Calculated properties

When thortveitite-type Mg2As2O7 (C2/m) (-1% biaxial strain in the (001) plane) is calculated with GGA-PBEsol, the volume per atom is 12 Å³/atom. Measurements on unstrained Mg2As2O7 (C2/m) find a volume of 11.77 Å³/atom (diffraction).
When TaS2 (tantalum disulphide) (#166) is calculated with DFT-LDA, the volume per atom is 18 Å³/atom. Experiment gives TaS2 (Fmm2) a volume of 35.06 Å³/atom (diffraction).
We ran GGA-PBE on Co2RbKF6 (#225) and found that its volume per atom is 14 Å³/atom.
We ran GGA-PBEsol on Zr3Co3Ge2Si (P-6) and found that its volume per atom is 15 Å³/atom.
When Li2Sn2O5 (Ccc2) is calculated with GGA-PBEsol, the volume per atom is 15 Å³/atom.
We ran MACE-MPA-0 (machine-learned potential) on Zr3Ti3C4 (#156) and found that its volume per atom is 14 Å³/atom.
We ran SevenNet-l3i5 (machine-learned potential) on defect chalcopyrite cadmium indium telluride (uniaxial strain ε = -0.8% along [001]) and found that its volume per atom is 37 Å³/atom. Measurements on unstrained CdIn2Te4 (I-4) find a volume of 34.10 Å³/atom (diffraction).
We ran PBE+U on Li4Mn3GaO8 (C2) and found that its volume per atom is 9 Å³/atom.
When In2MoRbF6 (#225) is calculated with GGA-PBE, the volume per atom is 21 Å³/atom.
We ran GGA-PBEsol on InGaO3 (R32) (+3% biaxial strain in the (10-10) plane) and found that its volume per atom is 12 Å³/atom. Measurements on unstrained InGaO3 (P63/mmc) find a volume of 11.42 Å³/atom (diffraction).
When Cd4SSe2Te (#156) is calculated with PBE+D3(BJ), the volume per atom is 29 Å³/atom.
We ran r²SCAN on Ru4GeSi3 (#146) and found that its volume per atom is 13 Å³/atom.
We ran r²SCAN on PbTlBr3 (#221) and found that its volume per atom is 41 Å³/atom.
When Cd3SSe2 (#71) is calculated with r²SCAN, the volume per atom is 22 Å³/atom.
When CuAl (#166) (under biaxial strain of -2% in the (0001) plane) is calculated with optB88-vdW, the volume per atom is 14 Å³/atom. Experiment gives unstrained CuAl (C2/m) a volume of 14.03 Å³/atom (diffraction).
When MgGeCS (#25) is calculated with rev-vdW-DF2, the volume per atom is 17 Å³/atom.